DFT results

P1 Pd1 Sc1 (F-43m, #216) was studied in PET-OMat-S (machine-learned potential), where its polycrystalline shear modulus in the Voigt-Reuss-Hill approximation equals 44.12 GPa, its E_VRH equals 116.5 GPa, its C11 equals 139.8 GPa, its C12 equals 92.01 GPa, its C44 equals 66.41 GPa and its Poisson's ratio from the Hill-averaged bulk and shear moduli equals 0.320. Y2 Zn1 (I4/mcm, #140) was studied in MACE-MPA-0 (machine-learned potential), where its polycrystalline shear modulus in the Voigt-Reuss-Hill approximation equals 15.14 GPa, its E_VRH equals 40.69 GPa, its C11 equals 59.88 GPa, its C12 equals 49.13 GPa, its C13 equals 30.38 GPa and its C33 equals 55.60 GPa. Within PET-MAD-S 1.6 (machine-learned potential), Ca1 Ga1 La1 Si1 (Amm2, #38) is found to have a polycrystalline shear modulus in the Voigt-Reuss-Hill approximation of 33.46 GPa, an E_VRH of 82.40 GPa, a Poisson's ratio from the Hill-averaged bulk and shear moduli of 0.231, a polycrystalline P-wave velocity of 4.658 km/s, a v_t (polycrystal) of 2.755 km/s and a Θ_D (elastic) of 306.4 K. Within PET-OMat-S+D3(BJ) (machine-learned potential), Be4 O7 S1 (F-43m, #216) is found to have a polycrystalline shear modulus in the Voigt-Reuss-Hill approximation of 141.7 GPa, an E_VRH of 341.7 GPa, a C11 of 310.0 GPa, a C12 of 135.4 GPa, a C44 of 196.0 GPa and a Poisson's ratio from the Hill-averaged bulk and shear moduli of 0.206. Within MACE-MPA-0 (machine-learned potential), Al1 Mo1 W1 (Fmm2, #42) is found to have a polycrystalline shear modulus in the Voigt-Reuss-Hill approximation of 76.47 GPa, an E_VRH of 204.7 GPa, a Poisson's ratio from the Hill-averaged bulk and shear moduli of 0.338, a polycrystalline P-wave velocity of 5.330 km/s, a v_t (polycrystal) of 2.634 km/s and a Θ_D (elastic) of 353.8 K. TlIrTe2 (P-3m1) was studied in SevenNet-0 (machine-learned potential), where its polycrystalline shear modulus in the Voigt-Reuss-Hill approximation equals 9.28 GPa, its E_VRH equals 25.63 GPa, its C11 equals 64.78 GPa, its C12 equals 43.67 GPa, its C13 equals 25.76 GPa and its C33 equals 33.99 GPa. Within SevenNet-l3i5 (machine-learned potential), Au1 Ba2 O4 (I4/mmm, #139) is found to have a polycrystalline shear modulus in the Voigt-Reuss-Hill approximation of 39.58 GPa, an E_VRH of 104.0 GPa, a C11 of 159.5 GPa, a C12 of 56.43 GPa, a C13 of 60.16 GPa and a C33 of 164.3 GPa. In1 N4 Sc2 Y1 (Pmmm, #47) was studied in PET-OMAD-S (machine-learned potential), where its polycrystalline shear modulus in the Voigt-Reuss-Hill approximation equals 115.2 GPa, its E_VRH equals 286.0 GPa, its Poisson's ratio from the Hill-averaged bulk and shear moduli equals 0.242, its polycrystalline P-wave velocity equals 7.579 km/s, its v_t (polycrystal) equals 4.423 km/s and its Θ_D (elastic) equals 632.2 K. Within PET-OMAD-S (machine-learned potential), face-centered cubic Ru is found to have a polycrystalline shear modulus in the Voigt-Reuss-Hill approximation of 204.7 GPa, an E_VRH of 508.0 GPa, a total energy relative to the hexagonal close-packed (A3) phase of 117.8 meV/atom, a Poisson's ratio from the Hill-averaged bulk and shear moduli of 0.241, a polycrystalline P-wave velocity of 6.913 km/s and a v_t (polycrystal) of 4.038 km/s. As measured, Ru (P63/mmc) has a shear modulus of 191.1 GPa (single crystal, Hill average of measured single-crystal constants) and a longitudinal speed of sound of 6.53 km/s. As measured, Ru (cph, P63/mmc) has a Young's modulus of 417 GPa. As measured, Ru (hcp, P63/mmc) has a Poisson's ratio of 0.25 (298 K, annealed) and a transverse speed of sound of 3740 m/s. Within DFT-PBEsol, ordered Si0.1Ge0.9 (I-4m2, #119) is found to have a polycrystalline shear modulus in the Voigt-Reuss-Hill approximation of 50.37 GPa, an E_VRH of 121.9 GPa, a C11 of 144.4 GPa, a C12 of 20.67 GPa and a C13 of 45.37 GPa. Cr1 Nb2 Ru1 (Fm-3m, #225) was studied in PET-OMAD-S (machine-learned potential), where its polycrystalline shear modulus in the Voigt-Reuss-Hill approximation equals 79.34 GPa, its E_VRH equals 212.3 GPa, its C11 equals 378.7 GPa, its C12 equals 138.2 GPa, its C44 equals 59.69 GPa and its Poisson's ratio from the Hill-averaged bulk and shear moduli equals 0.338. Within PET-MAD-S 1.6 (machine-learned potential), HfSnGe2O8 (Cmmm) is found to have a polycrystalline shear modulus in the Voigt-Reuss-Hill approximation of 123.2 GPa, an E_VRH of 313.3 GPa, a Poisson's ratio from the Hill-averaged bulk and shear moduli of 0.271, a polycrystalline P-wave velocity of 7.327 km/s, a v_t (polycrystal) of 4.106 km/s and a Θ_D (elastic) of 615.5 K. Within PET-OMAD-S (machine-learned potential), Ga3 In1 P2 Sb2 (R3m, #160) is found to have a polycrystalline shear modulus in the Voigt-Reuss-Hill approximation of 25.62 GPa, an E_VRH of 66.76 GPa, a C11 of 89.06 GPa, a C12 of 39.40 GPa, a C13 of 34.03 GPa and a C33 of 116.9 GPa. Hf1 Ir1 Li1 Sn1 (F-43m, #216) was studied in PET-MAD-S 1.6+D3(BJ) (machine-learned potential), where its polycrystalline shear modulus in the Voigt-Reuss-Hill approximation equals 60.69 GPa, its E_VRH equals 159.3 GPa, its C11 equals 189.7 GPa, its C12 equals 117.5 GPa, its C44 equals 86.01 GPa and its Poisson's ratio from the Hill-averaged bulk and shear moduli equals 0.312. Within PET-OMAD-S (machine-learned potential), Au1 In2 Pd1 (Fm-3m, #225) is found to have a polycrystalline shear modulus in the Voigt-Reuss-Hill approximation of 5.44 GPa, an E_VRH of 16.04 GPa, a C11 of 106.2 GPa, a C12 of 105.3 GPa, a C44 of 15.95 GPa and a Poisson's ratio from the Hill-averaged bulk and shear moduli of 0.475. Within MACE-MPA-0 (machine-learned potential), Nb4TiMo (P-3m1) is found to have a polycrystalline shear modulus in the Voigt-Reuss-Hill approximation of 23.36 GPa, an E_VRH of 67.01 GPa, a C11 of 209.0 GPa, a C12 of 155.7 GPa, a C13 of 148.6 GPa and a C33 of 204.5 GPa. Au3 Mo1 Zn2 (P4/mmm, #123) was studied in PET-OMat-S (machine-learned potential), where its polycrystalline shear modulus in the Voigt-Reuss-Hill approximation equals 35.79 GPa, its E_VRH equals 98.44 GPa, its C11 equals 166.1 GPa, its C12 equals 117.2 GPa, its C13 equals 117.1 GPa and its C33 equals 150.8 GPa. Within EAM (force field), Ag4 Cu2 Ni1 (I4/mmm, #139) is found to have a polycrystalline shear modulus in the Voigt-Reuss-Hill approximation of 26.23 GPa, an E_VRH of 72.88 GPa, a C11 of 143.9 GPa, a C12 of 87.97 GPa, a C13 of 105.3 GPa and a C33 of 110.3 GPa. Ag2 Al1 Gd2 Y1 (I4mm, #107) was studied in SevenNet-0 (machine-learned potential), where its polycrystalline shear modulus in the Voigt-Reuss-Hill approximation equals 15.53 GPa, its E_VRH equals 42.95 GPa, its maximum zone-centre phonon frequency ω_max of the modelled cell equals 205.7 cm⁻¹, its alloy formation enthalpy from the P4/mmm parent compounds Y3Ag2Al and Gd3Ag2Al equals 1.454 meV/atom, its Poisson's ratio from the Hill-averaged bulk and shear moduli equals 0.383 and its polycrystalline P-wave velocity equals 3.359 km/s. Within DFT-r2SCAN, MgCdO2 (R-3m) is found to have a polycrystalline shear modulus in the Voigt-Reuss-Hill approximation of 77.62 GPa, an E_VRH of 199.7 GPa, a C11 of 259.6 GPa, a C12 of 96.86 GPa and a C13 of 98.55 GPa. Within PET-OMAD-S+D3(BJ) (machine-learned potential), Li2CdSiTe4 (I-42m) is found to have a polycrystalline shear modulus in the Voigt-Reuss-Hill approximation of 10.61 GPa, an E_VRH of 28.76 GPa, a C11 of 45.10 GPa, a C12 of 31.40 GPa, a C13 of 26.29 GPa and a C33 of 41.64 GPa. BaMgPd2 (R-3m) was studied in MACE-MPA-0 (machine-learned potential), where its polycrystalline shear modulus in the Voigt-Reuss-Hill approximation equals 20.15 GPa, its E_VRH equals 52.02 GPa, its C11 equals 78.07 GPa, its C12 equals 32.48 GPa, its C13 equals 23.20 GPa and its C33 equals 63.03 GPa. Within PET-MAD-S 1.6 (machine-learned potential), Hf1 Pd2 Si4 V1 (P4/mmm, #123) is found to have a polycrystalline shear modulus in the Voigt-Reuss-Hill approximation of 50.00 GPa, an E_VRH of 136.1 GPa, a C11 of 214.3 GPa, a C12 of 139.2 GPa, a C13 of 138.8 GPa and a C33 of 202.2 GPa. Within PET-OMAD-S (machine-learned potential), ZrNbWAl9 (Fmm2) is found to have a polycrystalline shear modulus in the Voigt-Reuss-Hill approximation of 71.60 GPa, an E_VRH of 179.1 GPa, a Poisson's ratio from the Hill-averaged bulk and shear moduli of 0.251, a polycrystalline P-wave velocity of 6.335 km/s, a v_t (polycrystal) of 3.655 km/s and a Θ_D (elastic) of 481.8 K. ScZrRuCo (P4mm) was studied in PET-OMat-S (machine-learned potential), where its polycrystalline shear modulus in the Voigt-Reuss-Hill approximation equals 65.01 GPa, its E_VRH equals 168.7 GPa, its C11 equals 264.1 GPa, its C12 equals 85.70 GPa, its C13 equals 75.38 GPa and its C33 equals 248.7 GPa. Within DFT-PBEsol, K2NaSbO4 (I-4) is found to have a polycrystalline shear modulus in the Voigt-Reuss-Hill approximation of 7.64 GPa, an E_VRH of 20.96 GPa, a C11 of 73.18 GPa, a C12 of 17.16 GPa and a C13 of 30.09 GPa. Br5 K2 Ni1 (I4mm, #107) was studied in DFT-r2SCAN, where its polycrystalline shear modulus in the Voigt-Reuss-Hill approximation equals 3.97 GPa, its E_VRH equals 10.95 GPa, its C11 equals 23.29 GPa, its C12 equals 12.40 GPa, its C13 equals 12.17 GPa and its C33 equals 16.25 GPa. Zr2Rh3Si (R-3m) was studied in PET-OMat-S (machine-learned potential), where its polycrystalline shear modulus in the Voigt-Reuss-Hill approximation equals 76.74 GPa, its E_VRH equals 201.2 GPa, its C11 equals 314.1 GPa, its C12 equals 95.02 GPa, its C13 equals 111.9 GPa and its C33 equals 335.2 GPa. Ba1 N1 Nb1 O2 (P4mm, #99) was studied in PET-OMAD-S (machine-learned potential), where its polycrystalline shear modulus in the Voigt-Reuss-Hill approximation equals 77.35 GPa, its E_VRH equals 190.2 GPa, its C11 equals 296.6 GPa, its C12 equals 106.4 GPa, its C13 equals 76.20 GPa and its C33 equals 104.7 GPa. Ca2MgNBi (P4/mmm) was studied in DFT (LDA), where its polycrystalline shear modulus in the Voigt-Reuss-Hill approximation equals 56.52 GPa, its E_VRH equals 133.7 GPa, its C11 equals 144.3 GPa, its C12 equals 18.90 GPa, its C13 equals 42.36 GPa and its C33 equals 138.2 GPa. Within DFT-PBEsol, Al1 Ga2 In1 Sb4 (R3m, #160) is found to have a polycrystalline shear modulus in the Voigt-Reuss-Hill approximation of 26.38 GPa, an E_VRH of 67.13 GPa, a C11 of 87.48 GPa, a C12 of 32.06 GPa, a C13 of 26.74 GPa and a C33 of 96.49 GPa. Al1 Cu2 Ga1 Te4 (I-4, #82) was studied in PET-OMAD-S+D3(BJ) (machine-learned potential), where its polycrystalline shear modulus in the Voigt-Reuss-Hill approximation equals 21.86 GPa, its E_VRH equals 58.52 GPa, its C11 equals 77.74 GPa, its C12 equals 51.92 GPa, its C13 equals 51.69 GPa and its C33 equals 77.23 GPa.